When HgZnF4 [I41/amd] is calculated with PBEsol, the theoretical energy gap is 1.45 eV. When PtPdSi2 [Pmc21] is calculated with LDA (VWN), the density of electronic states g(E) within roughly 0.2 eV on either side of the Fermi level is 0.276 states/eV per atom. When Cd2SbTaAs4 [Pmm2] is calculated with MACE-MPA-0 (machine-learned potential), the incompressibility is 51 GPa. We ran BLYP on ordered W0.5Mo0.5O3 [P4mm] (+1.6% uniaxial deformation along [100]) (remark: doubtful: the gap is so narrow that the bands may be crossed or inverted) and found that its theoretical Eg^dir is 0.036 eV. When AlB3As4 [P-6m2] is calculated with PBE+D3(BJ), the volume per atom is 19.8 Å³ per atom. We ran PBE+D3(BJ) on willemite-II Si3N4 and found that its theoretical energy gap is 4.10 eV. As measured, Si3N4 (amorphous) has a band gap of 5.0 eV (approximate value). We ran PBE on Cs6CdZnBr10 [I-42m] (biaxial ε∥ = +1%, (001) plane) and found that its unit-cell edge length a is 9.988 Å, its c is 15.63 Å, its D_calc is 3.779 g/cm³, its nearest-neighbor distance averaged over all atoms is 3.046 Å, its d_min(Br–first shell) is 2.441 Å and its longest Br–X distance (X = first-shell neighbor) is 4.576 Å. When BeGa2O4 [P21/m] (+3.6% biaxial strain in the (001) plane, other dimensions held) is calculated with WC, the strain-induced change in total energy is 27.61 meV per atom and the average in-plane normal stress (+ tensile, − compressive) is 9.900 GPa. We ran PBE on Zr3TaAl2C2 [P3m1] (+1.5% uniaxial deformation along [0001]) and found that its density of electronic states g(E) within roughly 0.2 eV on either side of the Fermi level is 0.356 states/eV per atom, its strain-induced change in total energy is 2.104 meV per atom and its uniaxial tensile stress (negative in compression) is 2.844 GPa. We ran PBE on rock-salt AlAs (remark: doubtful: it includes the strain energy of another functional's geometry) and found that its energy difference ΔE with respect to the zincblende phase is 276.2 meV per atom. We ran rigid-ion Morse (force field) on Li2SiO3 [Cmc21] and found that its volume per atom is 10.0 Å³ per atom. Experiment gives Li2SiO3 (Cmc21) a volume of 9.84 Å³/atom (diffraction). When InAl6 [C2/m] is calculated with PBEsol, the mean bond length between the In site and its 12 nearest neighbours is 3.010 Å.